monoclinic ordered Ga0.25Al0.75N (Pm, No. 6) ((010)-plane biaxial strain: -2%) was studied in DFT (LDA), where its electron effective mass m* equals 0.30 m_0.

Within DFT (PBE), hexagonal close-packed osmium is found to have an a-axis length of 2.753 angstrom, a c of 4.348 angstrom, a calculated density of 22.13 g cm⁻³, a mean nearest-neighbour distance of 2.693 angstrom, a minimum first-shell distance around Os of 2.693 angstrom and a maximum first-shell Os–neighbour separation r_max of 2.753 angstrom. As measured, it has a = 2.734, c = 4.32 Å (powder X-ray diffraction) and a density of 22.5 g/cm³ (hexagonal).

Within PET-MAD-S 1.6 (machine-learned potential), monoclinic Na2CoAlO4 (C2/m, No. 12) (under uniaxial strain of -0.8% in the [001] direction) is found to have an elastic strain energy of 0.534 meV per atom and a σ_uniaxial (tensile > 0) of -2.334 GPa.

Within SCAN, a 2D sheet of thallium bromide (TlBr) is found to have a lowest ω_opt(Γ) (< 0 if imaginary) of 24.35 cm-1.